Calculated properties

Hf4CAs4 in I4/mmm
functional: GGA-PBE
theoretical electronic band gap: 0.00 eV

RuGe in Pm-3m
functional: LDA (VWN)
theoretical electronic band gap: 0.00 eV
experiment: RuGe (B20 cubic, P213): band gap = 0.15 eV (ceramic, electrical resistivity)

HfPtS4 in P2/m, +0.8% (100) biaxial strain
functional: GW (G0W0@LDA)
remark: doubtful: the step to a band edge, which was taken from another method's bands, may not hold here
theoretical electronic band gap: 1.27 eV

Cd4SSe3 in Cm
functional: r²SCAN
theoretical electronic band gap: 1.23 eV

beta-Si3N4
functional: HSE
theoretical electronic band gap: 5.78 eV
experiment: Si3N4 (amorphous): band gap = 5.0 eV (298 K)

CdZnS2 in P-4m2, at 1.5 GPa
functional: HSEsol
theoretical electronic band gap: 2.53 eV

WSTe in R3m, at 1 GPa
functional: GW (G0W0@PBEsol)
theoretical electronic band gap: 0.75 eV

MgZnO2 in P3m1
functional: HSE
theoretical electronic band gap: 3.40 eV
experiment: Mg0.5Zn0.5O (alloy): band gap = 4.5 eV (film, metastable solid solution)

otavite (CdCO3) in R-3c
functional: GGA-PBE
theoretical electronic band gap: 2.61 eV

SnGe9 in Imm2, +0.75% uniaxial strain along [100]
functional: GFN1-xTB (tight binding)
theoretical electronic band gap: 0.00 eV
experiment: Ge0.9Sn0.1 (alloy, Fd-3m): smallest direct gap = 0.53 eV (film, 59 nm, 82 K, photovoltage spectroscopy)

Mg2CdZnO4 in P3m1, +2.4% (11-20) biaxial strain
functional: HSE06@PBE
theoretical electronic band gap: 2.02 eV

Mg3Cu2O5 in I4/mmm
functional: revPBE
theoretical electronic band gap: 0.00 eV

Cd4ZnS2Te3 in R3m
functional: GGA-PBE
remark: doubtful: the gap is so narrow that the bands may be crossed or inverted
theoretical electronic band gap: 0.12 eV

GaAl2N3 in Immm, -1% biaxial strain in the (001) plane
functional: HSE06@PBE
theoretical electronic band gap: 3.85 eV
experiment: GaAl2N3 (alloy, P63mc): band gap = 4.87 eV (film, optical transmittance and reflectance)

TiNbN2 in P4/mmm, under uniaxial strain of -1% in the [100] direction
functional: GGA-PBE
theoretical electronic band gap: 0.00 eV

Ga4PAs3 in R3m, under uniaxial strain of -4.5% in the [0001] direction
functional: HSE03
theoretical electronic band gap: 0.84 eV
experiment: Ga4PAs3 (alloy, F-43m): band gap = 1.72 eV (film, photoluminescence)